tetragonal Al2Ni2PtCo (space group #99), (110)-oriented surface, 8.0 Å thin film
functional: SOGGA
DOS within ~0.2 eV of EF: 0.790 states/eV per atom
DOS spin polarization near EF: -29.59 %
largest atomic spin magnetic moment: 1.288 Bohr magnetons

Cu2CdSiSSe3 (space group Cm), (010) surface, 4.0 Å film
functional: r2SCAN
ionization potential (IP): 5.7 eV

fcc Co
functional: r2SCAN
V/N: 11 Å3/atom
experiment: volume 11.13 Å³/atom (291 K, diffraction)

tetragonal Au2CaSi2 (space group #139)
functional: HSE12+SOC
DOS within ~0.2 eV of EF: 0.211 states/eV per atom

SrHOI (space group C2/m), neutral Sr vacancy, 32-atom cell, from the pure elements
functional: r2SCAN
remark: doubtful: it includes the strain energy of another functional's geometry
formation energy E_f: 9.4 eV

Ag5InSn2 (space group I4/mmm)
functional: r2SCAN
DOS within ~0.4 eV of EF: 0.302 states/eV per atom

NaLaS2O8 (space group P-1)
functional: HSE06
theoretical widest band gap in the vicinity of the Fermi level: 7.448 eV
theoretical E_gap (HOMO-LUMO): 7.448 eV

orthorhombic InY2N (space group #63), (001)-oriented surface, 7.2 Å thin film
functional: r2SCAN+D3(BJ)
DOS within ~0.2 eV of EF: 0.601 states/eV per atom

triclinic RuSn4P4 (space group #1)
functional: PBEsol
direction-averaged hole mass mh (harmonic mean): 0.723 m_e

tetragonal AuCo2Zr2 (space group #127), (100)-oriented surface, 6.9 Å thin film
functional: HSE03
DOS within ~0.2 eV of EF: 0.692 states/eV per atom

rhombohedral Ag2CaLi2P2 (space group #166), (10-11)-oriented surface, 3.6 Å thin film
functional: r2SCAN+D4+SOC
CBM depth below vacuum: 3.0 eV

Pt3SeS5, sheet
functional: rev-vdW-DF2
remark: doubtful
CBM depth below vacuum: 4.6 eV

FeCoPtNi (space group R3m), (11-20) surface, 5.2 Å film
functional: EAM (force field)
surface formation energy: 2.4 J/m2

monoclinic Pt6RhCo3La2 (space group #12)
functional: SevenNet-0 (machine-learned potential)
remark: not the ground state
G_Hill: 48.77 GPa
Young's modulus E in the Hill approximation: 132.5 GPa
highest zone-center phonon frequency of the computed cell: 235.6 cm⁻¹
E_mix (ref. LaRh2Pt3 and LaCo2Pt3, both Cmmm): -5.471 meV/atom
Poisson's ratio (Voigt–Reuss–Hill average): 0.359
polycrystalline longitudinal sound velocity: 4.054 km s⁻¹

hexagonal CuY3Mg3Si2 (space group #189)
functional: PET-OMAD-S (machine-learned potential)
remark: without LO-TO splitting
maximum zone-center phonon frequency (no LO-TO splitting): 295 cm⁻¹

monoclinic ZnIrCa4 (space group #15), (001)-oriented surface, 5.5 Å thin film
functional: GAM
remark: doubtful: it includes the strain energy of another functional's geometry
surface formation energy: 0.6 J/m2

tetragonal ordered BaSi0.75Ge0.25N2 (space group #81)
functional: PBEsol
V/N: 15 Å3/atom

Ag3Al7 (space group C2/m), (110) surface, 8.7 Å film
functional: PBEsol
surface formation energy: 1.0 J/m2

W2ReO9 (space group Cmmm), neutral O vacancy (site 1 of 4), 24-atom cell, from the pure elements
functional: PBEsol
formation energy E_f: 3.8 eV

tetragonal Co2ErGe2 (space group #139), (100)-oriented surface, 7.8 Å thin film
functional: PBEsol
remark: doubtful
DOS within ~0.2 eV of EF: 1.963 states/eV per atom

hexagonal Sn2Al3RhLa3 (space group #189), (10-10)-oriented surface, 19.3 Å thin film
functional: r2SCAN+SOC
remark: doubtful: it includes the strain energy of another functional's geometry
surface formation energy: 0.8 J/m2

tetragonal Al6AuBa (space group #123), Sn incorporated on the Al sublattice (Sn_{Al}) (5-fold site), 1 out of 24
functional: r2SCAN
substitutional energy: -0.2 eV

tetragonal Al4NiIrRu4 (space group #99), neutral Ru-site vacancy (V_{Ru}) (site 1 of 4), 40-atom host supercell
functional: HSE06
DOS within ~0.4 eV of EF: 0.493 states/eV per atom

HfMn2P2 (space group I4/mmm), (100) surface, 3.8 Å film
functional: r2SCAN+rVV10
magnetic moment: 1.4 μB per atom